rev-vdW-DF2 run on MnNiAs2S6 (#5) finished: largest on-site spin moment = 1.441 μ_B
PBE+U run on Ca2VSeO6 (#87) finished: largest on-site spin moment = 0.970 μ_B
PBEsol run on NaLiFe2F6 (#38), uniaxially strained by -1% along [100] finished: largest on-site spin moment = 3.641 μ_B, strain energy = 0.431 meV per atom, σ (uniaxial, tension positive) = -1.042 GPa
PBEsol run on MnHg2S3 (#119), biaxially strained by +0.5% in the (100) plane finished: largest on-site spin moment = 3.799 μ_B, strain energy = 0.295 meV per atom, mean in-plane stress σ_∥ (positive = tensile) = 0.407 GPa
r2SCAN run on double perovskite strontium nickel tungstate (#87) (remark: not the ground state) finished: largest on-site spin moment = 1.671 μ_B [experiment: ordered moment = 1.9 μB (for Ni, give or take 0.2, at 1.5 K, by neutron diffraction, on a powder)]
WC run on alpha-manganous sulfate, alternating spin-up and spin-down (001) planes finished: largest on-site spin moment = 4.406 μ_B [experiment: MnSO4 (Cmcm): ordered moment = 4.8 μB (for Mn, 4.2 K, neutron powder diffraction)]
PBE run on CoCu3SnP10 (#160) finished: largest on-site spin moment = 0.810 μ_B
PBE+U run on NaFeCrO4 (P4322) finished: largest on-site spin moment = 4.210 μ_B